Calculated properties

formula; space group; system; method; remark; result; experimental value
Rh3V5; P-4m2; double counting: fixed, bands: pbesol, kelvin: 600; PBEsol+DMFT at 600 K with a fixed double counting, paramagnetic; -; "energy gap from paramagnetic DMFT 0.0 eV; m*/m_DFT from DMFT 1.30; γ_DMFT per f.u. 38.2 mJ/(mol K²); largest long-time local moment (z component, paramagnetic DMFT) 0.29 μ_B; largest unscreened (instantaneous) local moment along one axis within DMFT 1.89 μ_B"; -
Li16Ba3Te11; R-3m; -; r2SCAN+rVV10; -; volumetric mass density 3.93 g/cm³; -
Sc3BSe6; P31m; -; r2SCAN+rVV10; -; average volume per atom 23 Å^3/atom; -
Y2Mn2Te5; Cm; -; r2SCAN+rVV10; -; "maximum local magnetic moment 4.33 μ_B; μ_0M_s 0.00 T; lowest energy among non-FM spin configurations, referenced to FM -104 meV per magnetic atom"; -
CoIBr; I212121; -; a study of an altermagnet's splitting in HSE06 (with r2SCAN+rVV10's k-mesh correction); from a coarse k-mesh; mean altermagnetic spin-splitting energy calculated with the HSE06 hybrid functional 0.079 eV; -
NiY3O6; P21/c; -; r2SCAN+U; -; "volumetric mass density 5.58 g/cm³; energy above the lowest-energy combination of other phases 120 meV atom⁻¹"; -
SnFeSe3; P-1; -; r2SCAN+rVV10; -; E_f -0.4 eV/atom; -
Rh2Mn2MgP4; Cmcm; -; r2SCAN+rVV10; the magnetic order is undecided; "maximum local magnetic moment 3.94 μ_B; μ_0M_s 0.37 T; absolute value of the spin polarization at EF 52 %; lowest energy among non-FM spin configurations, referenced to FM -6 meV per magnetic atom"; -
Re2Si; C2/m; -; DFT (r2SCAN); -; average volume per atom 14 Å^3/atom; -
RuFe3NbHf; R3m; -; DFT-PBEsol; -; "maximum local magnetic moment 1.54 μ_B; μ_0M_s 0.00 T; absolute value of the spin polarization at EF 0.00 %; lowest energy among non-FM spin configurations, referenced to FM -29 meV per magnetic atom"; -
Mg2Si3B4F28; P3; -; G0W0 with the Bethe-Salpeter equation (from r2SCAN); -; "calculated optical band gap (G0W0-BSE) 11.33 eV; G0W0-BSE energy of the first direct exciton 11.33 eV; calculated excitonic binding energy entering the optical bandgap 2.47 eV"; -
NbPdS3; R-3; -; r2SCAN+rVV10; -; "volumetric mass density 4.76 g/cm³; energy above the lowest-energy combination of other phases 69 meV atom⁻¹; atomisation energy per atom 4.95 eV/atom; DOS(EF) 0.31 per eV per atom"; -
Fe5VTi6N2; R-3m; -; DFT (r2SCAN); -; average volume per atom 12 Å^3/atom; -
rock-salt LaO; Fm-3m; -; DFT (r2SCAN); -; average volume per atom 17 Å^3/atom; -
Cu2LiO2; Pnma; -; r2SCAN+U; -; "maximum local magnetic moment 0.64 μ_B; μ_0M_s 0.00 T; lowest energy among non-FM spin configurations, referenced to FM -5 meV per magnetic atom"; ordered moment = 0.85 μB (orthorhombic, for Cu, NMR and neutron diffraction)
8H-SiC; -; (10-11) slab; DFT (r2SCAN); may be polar; specific surface energy 3.7 J m-2; SiC (hexagonal, P63mc): mean surface energy = 3 J/m²